{"formula": "VPt3", "sg": "Pm-3m", "case": "-1% uniaxial strain along [111]", "xc": "PET-OMat-S (machine-learned potential)", "remark": "without LO-TO splitting", "top zone-centre optical mode [cm⁻¹]": 181}
{"formula": "Sr2Pb3GeSb3As", "sg": "Cm", "xc": "DFT-r2SCAN", "average distance from Ge to its 6 nearest neighbors [Å]": 3.164, "average distance from Pb to its 6 nearest neighbors [Å]": 3.281}
{"formula": "CaLa", "sg": "P4/nmm", "xc": "WC", "remark": "doubtful", "average vF [10⁵ m/s]": 1.753}
{"formula": "ZrPt2", "sg": "Immm", "xc": "TM", "computed energy gap [eV]": 0.00}
{"formula": "molybdenum trioxide", "sg": "P63", "case": "ε_biax = +2.4% in the (10-10) plane", "xc": "DFT-HSE06", "computed energy gap [eV]": 3.53, "experiment": "unstrained MoO3 (Pnma): optical gap = 3.05 eV (approximate)"}
{"formula": "SnCGe2", "sg": "P-4m2", "xc": "DFT-PBEsol", "mean atomic volume [Å³/atom]": 19.2}
{"formula": "TaNi3", "sg": "Pm-3n", "xc": "DFT-r2SCAN", "mean atomic volume [Å³/atom]": 12.2, "experiment": "TaNi3 (Pmmn): volume = 12.34 Å³/atom (diffraction)"}
{"formula": "Mg2Zn3Se4Te", "sg": "Imm2", "xc": "DFT-r2SCAN", "remark": "without LO-TO splitting", "top zone-centre optical mode [cm⁻¹]": 333}
{"formula": "Zr2N2O", "sg": "I4/mmm", "case": "+1.6% biaxial strain in the (001) plane", "xc": "SevenNet-l3i5 (machine-learned potential)", "mean atomic volume [Å³/atom]": 18.6}
{"formula": "Ba3P2O2Se6", "sg": "P-3m1", "xc": "DD-RSH-CAM+SOC", "computed direct band gap [eV]": 2.590}
{"formula": "Sc2AlGaN4", "sg": "C2/m", "xc": "DFT-PBEsol", "low-frequency dielectric constant": 37.0}
{"formula": "NbFePt2", "sg": "P4/mmm", "xc": "PBEsol+DMFT", "computed energy gap [eV]": 0.00}
{"formula": "CdY2ScN", "sg": "P4/mmm", "xc": "vdW-DF2", "N(E) within ~0.2 eV of EF [states/eV per atom]": 0.753}
{"formula": "V2Ru3In", "sg": "P4/mmm", "xc": "r²SCAN+rVV10", "mean atomic volume [Å³/atom]": 14.4}
{"formula": "CN", "sg": "Pnnm", "case": "uniaxial [010] strain of +1%", "xc": "DFT-HSE06", "computed direct band gap [eV]": 6.096, "strain energy [meV/atom]": 0.945, "uniaxial stress (tension positive) [GPa]": 4.966}
{"formula": "Hg3CdSe2Te2", "sg": "R3m", "xc": "PET-MAD-S 1.6 (machine-learned potential)", "mean atomic volume [Å³/atom]": 32.5}
{"formula": "GeSb4STe6", "sg": "P-3m1", "xc": "HSE03", "computed energy gap [eV]": 0.40}
{"formula": "Ti4RuAlN2", "sg": "P-6m2", "xc": "TM", "remark": "doubtful: it includes the strain energy of another functional's geometry", "formation energy per atom [eV atom⁻¹]": -1.17}
{"formula": "niobium nitride", "sg": "Cm", "xc": "DFT-PBEsol", "bulk resistivity at room temperature [μΩ·cm]": 68.4, "experiment": "NbN (phase not stated): resistivity = 58 μΩ cm"}
{"formula": "W3Te", "sg": "Pm-3n", "xc": "DFT-r2SCAN", "mean atomic volume [Å³/atom]": 17.0}
{"formula": "Sr2ScSbO6", "sg": "C2/m", "xc": "GAM", "formation energy per atom [eV atom⁻¹]": -2.40}
{"formula": "Zr2TaNbO8F2", "sg": "P2", "case": "ε_biax = +2.25% in the (001) plane", "xc": "DFT-PBEsol", "strain energy [meV/atom]": 12.47, "⟨σ∥⟩ (tension positive) [GPa]": 6.471}
{"formula": "Sn3Ge8Pb", "sg": "P3m1", "case": "ε_biax = -2.25% in the (11-20) plane", "xc": "rev-vdW-DF2", "strain energy [meV/atom]": 7.420, "⟨σ∥⟩ (tension positive) [GPa]": -2.111}
{"formula": "SrAuSF", "sg": "P4/nmm", "xc": "BEEF-vdW", "frequency of the lowest Γ-point optical mode (negative values denote imaginary frequencies) [cm⁻¹]": -124.4}